Computed values

| Crystal | Space group | System | Method | Remark | Volume [Å³ per atom] | experiment |
|---|---|---|---|---|---|---|
| BaAlBO3F2 | No. 190 | -1.5% [0001] uniaxial strain | r²SCAN | - | 12.0 | unstrained BaAlBO3F2 (P63/m): volume = 12.12 Å³/atom (diffraction) |
| Nb3WMo3 | No. 160 | biaxially strained by +2% in the (0001) plane | r²SCAN | - | 17.5 | - |
| Na2TeO | No. 157 | - | SevenNet-0 (machine-learned potential) | doubtful: it relaxed to a cell whose proportions differ from the given one's by over 8% | 23.3 | - |
| V6GaGe | No. 200 | - | GGA-PBEsol | - | 13.2 | - |
| cesium manganese chloride | No. 166 | -3% [1-100] uniaxial strain | PET-OMat-S (machine-learned potential) | not the ground state | 28.8 | unstrained CsMnCl3 (R-3m): volume = 27.94 Å³/atom (diffraction) |
| ScVGa2 | No. 47 | - | GGA-PBEsol | - | 15.5 | - |
| BaBi2Mn2O8 | No. 148 | - | PBE+U | - | 18.2 | - |
| W | P63/mmc | - | AM05 | - | 16.0 | W (Im-3m): volume = 15.85 Å³/atom (diffraction) |
| In2PAs | No. 115 | - | rev-vdW-DF2 | - | 27.9 | - |
| Rh3Cu3Ni2 | No. 166 | - | GGA-PBE | - | 12.9 | - |
| bcc tin | No. 229 | - | GGA-PBE | - | 27.6 | Sn (I41/amd): volume = 27.06 Å³/atom (298 K, diffraction) |
| CdHgSeTe | No. 25 | biaxially strained by -3% in the (001) plane | revPBE+D3(BJ) | - | 31.2 | - |